{"formula": "RbBaVSe4", "sg": "P21/m", "xc": "DFT (PBE)", "ρ [g/cc]": 4.11, "ΔE vs. competing phases [meV/atom]": -74, "cohesive energy E_c [eV/atom]": 3.92}
{"formula": "ZnHfTeO6", "sg": "P-31c", "xc": "r2SCANh", "calculated E_g (direct) [eV]": 4.68, "calculated E_g (with SOC) [eV]": 4.63, "ρ [g/cc]": 7.63, "ΔE vs. competing phases [meV/atom]": 1}
{"formula": "Cu2In2SiS6", "sg": "Cc", "xc": "r2SCANh", "net spin moment [μ_B/atom]": 0.00}
{"formula": "NpIn3", "sg": "Pm-3m", "xc": "r2SCAN meta-GGA", "largest local moment [μ_B]": 3.84, "J_s [T]": 0.00, "magnitude of the spin polarization at the Fermi level [%]": 0.0, "experiment": "ordered moment 1.5 μB (for Np, 4 K, Mössbauer spectroscopy)"}
{"formula": "BiHgF5", "sg": "P3m1", "xc": "HSE06 hybrid DFT", "mean atomic volume [Å³/atom]": 14.9}
{"formula": "EuPtSi", "sg": "P-6m2", "xc": "DFT (PBE)", "enthalpy of formation [eV/atom]": -0.98}
{"formula": "alpha-ZrNBr", "xc": "DFT (PBE)", "net spin moment [μ_B/atom]": 0.00}
{"formula": "BiPt3Se5", "sg": "P31c", "xc": "DFT (PBEsol)", "mean atomic volume [Å³/atom]": 20.9}
{"formula": "RbNaMn2O4", "sg": "P21", "xc": "r2SCAN+U+rVV10", "largest local moment [μ_B]": 3.29, "J_s [T]": 0.00, "energy by which FM order is favored over the best competing order [meV per magnetic atom]": -41}
{"formula": "Na4GeO4", "sg": "P-43m", "xc": "DFT (PBEsol)", "net spin moment [μ_B/atom]": 0.00}
{"formula": "Er2CoGe2", "sg": "C2/m", "xc": "r2SCAN meta-GGA", "enthalpy of formation [eV/atom]": -0.78}
{"formula": "L10 FeNi", "xc": "r2SCAN meta-GGA", "net spin moment [μ_B/atom]": 1.76, "experiment": "FeNi (alloy, Fm-3m): saturation moment per atom 1.64 μB (magnetic induction)"}
{"formula": "InAlS3", "sg": "R3m", "xc": "r2SCAN+rVV10", "calculated band gap [eV]": 2.00}
{"formula": "SrN", "sg": "Cmce", "xc": "r2SCAN meta-GGA", "calculated band gap [eV]": 0.70}
{"formula": "CsTi2OTe2", "sg": "P4/mmm", "xc": "r2SCAN meta-GGA", "net spin moment [μ_B/atom]": 0.00}
{"formula": "Li2Co2GeO5", "sg": "P-1", "case": "pH: 7", "xc": "a Pourbaix diagram (r2SCAN+U, with tabulated energies of ions and oxides)", "Gibbs free energy relative to the stable Pourbaix phases at 1.23 V and pH 7 [eV/atom]": 0.25, "proportion of atoms other than O and H forming aqueous or gaseous species at 1.23 V and pH 7 [%]": 60, "volume of O-bearing solid corrosion products normalized to the volume of material consumed (pH 7, 1.23 V)": 0.7}
{"formula": "CuGaTe2", "sg": "Pna21", "xc": "HSE06 hybrid DFT", "calculated band gap [eV]": 1.46, "experiment": "CuGaTe2 (chalcopyrite, I-42d): band gap 1.23 eV"}
{"formula": "ThIr5", "sg": "P6/mmm", "case": "compare: mixture", "xc": "PBEsol against the same mixture", "ΔE vs. competing-phase mixture (PBEsol) [meV/atom]": 48}
{"formula": "PtCuB", "sg": "Fddd", "xc": "r2SCAN meta-GGA", "bulk modulus [GPa]": 151}
{"formula": "CsCrMo2O8", "sg": "P-3m1", "xc": "r2SCAN+U", "largest local moment [μ_B]": 2.37, "J_s [T]": 0.00, "energy by which FM order is favored over the best competing order [meV per magnetic atom]": -2}
{"formula": "NiTa3O8", "sg": "Amm2", "xc": "DFT (PBE)", "ρ [g/cc]": 8.75, "ΔE vs. competing phases [meV/atom]": 190, "cohesive energy E_c [eV/atom]": 6.87, "N(E_F) [per eV per atom]": 0.45}
{"formula": "K3PrS3", "sg": "R3c", "case": "gap: HSE06, wavelength: 589, thickness: 500", "xc": "PBE with independent particles and HSE06's gap, at 589 nm", "remark": "4f levels left out", "refractive index n at 589 nm (below the direct band gap)": 2.21, "birefringence at 589 nm (if below the direct band gap)": 0.173}
{"formula": "Rb3TiCl2F4", "sg": "P4/mmm", "xc": "r2SCAN meta-GGA", "mean atomic volume [Å³/atom]": 22.3}
{"formula": "MnS2", "sg": "R-3m", "xc": "r2SCAN+rVV10", "net spin moment [μ_B/atom]": 0.00}
{"formula": "Bi2InTe3Cl3", "sg": "P31m", "xc": "r2SCAN+rVV10", "ρ [g/cc]": 5.93, "ΔE vs. competing phases [meV/atom]": 19, "cohesive energy E_c [eV/atom]": 2.91}
{"formula": "Ba2CuO2(CO3)", "sg": "P-421m", "xc": "r2SCAN meta-GGA", "mean atomic volume [Å³/atom]": 14.2}
{"formula": "MgRh3", "sg": "Pm-3m", "xc": "r2SCAN meta-GGA", "enthalpy of formation [eV/atom]": -0.20}
{"formula": "Ta3Re2S", "sg": "P4/nmm", "xc": "r2SCAN+rVV10", "enthalpy of formation [eV/atom]": -0.48}
{"formula": "AuCu3-type YTl3", "sg": "Pm-3m", "xc": "r2SCAN meta-GGA", "G-modulus [GPa]": 17, "Young's modulus [GPa]": 46}
{"formula": "matlockite-type SrBrF", "xc": "HSEsol", "calculated E_g (direct) [eV]": 6.31, "ρ [g/cc]": 4.88, "ΔE vs. competing phases [meV/atom]": -51}
{"formula": "Y2Cu6Be11", "sg": "R-3m", "xc": "DFT (PBE)", "ρ [g/cc]": 5.07, "ΔE vs. competing phases [meV/atom]": 27, "cohesive energy E_c [eV/atom]": 3.88, "N(E_F) [per eV per atom]": 0.28}
{"formula": "Ra3As2S8", "sg": "C2/c", "xc": "a fit to the RPA's screening (on r2SCAN's bands)", "inverse screening length μ [Å⁻¹]": 1.24}